First-principles data

Compound, Symmetry, System, Method, Result, expt.
cubic antiperovskite K3OI, -, -, DFT-PBEsol, calculated smallest direct gap 1.085 eV, -
ordered RbNaS0.5Te0.5, No. 99, on the lattice of Cs2Na2STe, DFT-PBEsol, calculated smallest direct gap 1.725 eV, -
SnNb2O6, C2/c, "-3.6% uniaxial strain along [100], other dimensions held", DD-RSH-CAM, calculated smallest direct gap 2.776 eV, -
KCaBiI6, No. 149, +1.6% biaxial strain in the (0001) plane, PBEsol+D3, calculated smallest direct gap 2.819 eV, -
HfS2, No. 166, +0.5% uniaxial strain along [0001], HSE06+D3, "calculated smallest direct gap 2.955 eV; energy relative to the unstrained cell -0.028 meV/atom; uniaxial stress, positive in tension 0.101 GPa", -
CsAgF6, No. 166, at 1.5 GPa, DFT-PBEsol, calculated smallest direct gap 1.605 eV, -
AsPO2F6, No. 2, at 4 GPa, DFT (LDA), calculated smallest direct gap 5.031 eV, -
Ca4AsSbO, No. 107, "+1.6% biaxial strain in the (100) plane, other dimensions held", v2-sregTM, calculated smallest direct gap 1.454 eV, -
ScNbS4, No. 13, -, vdW-DF2, calculated smallest direct gap 0.554 eV, -
ZnPbF6, No. 148, -, hybrid DFT (HSE06), calculated smallest direct gap 4.090 eV, -
ordered PbSe0.5Te0.5, No. 25, +1.6% uniaxial strain along [010], hybrid DFT (HSE06), "calculated smallest direct gap 0.854 eV; energy relative to the unstrained cell 2.628 meV/atom; uniaxial stress, positive in tension 1.568 GPa", "unstrained PbSe0.5Te0.5 (alloy, Fm-3m): band gap = 0.3 eV (300 K, optical gap)"
AlSn3C3N, No. 6, -, DFT (LDA), calculated smallest direct gap 0.970 eV, -